With PET-MAD-S 1.6 (machine-learned potential), we obtain for hexagonal ZrNiAl (P-62m, #189) ((0001)-plane biaxial strain: -1.5%) an atomic volume of 15.9 Å³ per atom. Calculations on cubic BaSrFeBiO6 (F-43m, #216) with vdW-DF-cx (remark: not the ground state; doubtful) yield a mean density of states in a window of roughly ±0.2 eV centred on EF of 0.161 states/eV per atom and an electron spin polarization in an energy window around EF of -80.83 %. Calculations on cubic MnPtAgPb (F-43m, #216) with DFT (PBE) yield a magnetic moment per atom of 1.09 μB/atom. With DFT (PBE), we obtain for trigonal CrTiNbN3 (P3m1, #156) ((0001)-plane biaxial strain: -2%) a calculated energy gap of 0.00 eV. With r2SCAN meta-GGA, we obtain for monoclinic GeSi3O8 (C2, #5) ((001)-plane biaxial strain: -1%) a distance from Ge to its farthest first-shell neighbor of 1.739 Å. Calculations on trigonal LaLuAl2O6 (P-3m1, #164) (at p = 9 GPa) with r2SCAN meta-GGA yield an electron effective mass of 0.41 m0. Calculations on hcp Ag (P63/mmc) with DFT (PBEsol) yield a mean density of states in a window of roughly ±0.2 eV centred on EF of 0.280 states/eV per atom and an avg. Fermi velocity vF of 13.39 10⁵ m/s. With SCAN, we obtain for cubic SrPb3 (Pm-3m, #221) ((111)-plane biaxial strain: +1%) (remark: doubtful) an avg. Fermi velocity vF of 5.442 10⁵ m/s. With DFT (PBEsol), we obtain for trigonal PtRu5 (P-3m1, #164) a ρ of 14.21 g/cm³, a mean nearest-neighbor separation of 2.630 Å, an a of 2.678 Å, a c-axis lattice parameter of 13.18 Å and an average distance from the Ru site to its 12 nearest neighbors of 2.674 Å. With DFT-LDA, we obtain for tetragonal Zn4SeTe3 (P4mm, #99) an E_form of -0.33 eV per atom. With PBE+D3(BJ), we obtain for monoclinic Mg5Sn2O7 (C2/m, #12) (at the lattice parameters of Mg5Zn2O7) a calculated Eg^dir of 0.518 eV. With PET-OMAD-S+D3(BJ) (machine-learned potential), we obtain for chalcopyrite copper aluminum diselenide (I-42d, #122) an E_form of -0.52 eV per atom. Calculations on trigonal Na2LiClBr2 (P3m1, #156) with DFT (PBEsol) yield an atomic volume of 22.6 Å³ per atom. Calculations on Pb2Sn2S3Se (Cm) with SevenNet-l3i5 (machine-learned potential) (remark: without LO-TO splitting) yield a maximum zone-center phonon frequency (no LO-TO splitting) of 215 cm⁻¹. With rev-vdW-DF2, we obtain for MoSnTe4 (P3m1) an atomic volume of 28.4 Å³ per atom. With DFT (PBE), we obtain for tetragonal HfTi3N4 (P4/mmm, #123) ((100)-plane biaxial strain: -1.5%) a calculated energy gap of 0.00 eV. With DFT (PBEsol), we obtain for rhombohedral Cd2SSe (R-3m, #166) a ρ of 6.680 g/cm³, a mean nearest-neighbor separation of 2.736 Å, an a of 3.890 Å, a c-axis lattice parameter of 19.11 Å and an average distance from the Cd site to its 6 nearest neighbors of 2.754 Å. Calculations on orthorhombic ZrSi2O6 (C222, #21) (applied [001]–[100] shear of +3%) with DFT (PBE) yield a calculated energy gap of 5.03 eV. Calculations on cubic calcium chloride (CaCl2) (Fm-3m, #225) with DFT (PBE) yield an atomic volume of 25.6 Å³ per atom. When CaCl2 (Pnnm) is measured, the volume is 28.09 Å³/atom (diffraction). With r2SCAN meta-GGA, we obtain for orthorhombic Ba2SnTiO6 (Amm2, #38) (uniaxial [001] strain of +1%) a strain-induced change in total energy of 0.848 meV atom⁻¹ and a uniaxial normal stress (compression negative) of 1.987 GPa. With DFT (PBE), we obtain for trigonal Sr2SbNbTe6 (P-3m1, #164) (remark: doubtful: it includes the strain energy of another functional's geometry) an E_form of -0.55 eV per atom. With r2SCAN meta-GGA, we obtain for rhombohedral Sc2InAlO6 (R3, #146) a polycrystalline shear modulus in the Voigt-Reuss-Hill approximation of 87.84 GPa, a Young's modulus (Voigt–Reuss–Hill average) of 229.4 GPa, a c11 of 343.2 GPa, a c12 of 168.1 GPa and a c13 of 121.9 GPa. With MEAM (force field), we obtain for wurtzite AlN (P63mc) (+0.5% uniaxial strain along [0001]) a strain-induced change in total energy of 0.194 meV atom⁻¹ and a uniaxial normal stress (compression negative) of 1.211 GPa. Calculations on PtAs2 (Pa-3) with DFT (PBEsol) yield a lowest optical-branch frequency at the BZ center (negative for an imaginary mode) of 101.1 cm⁻¹.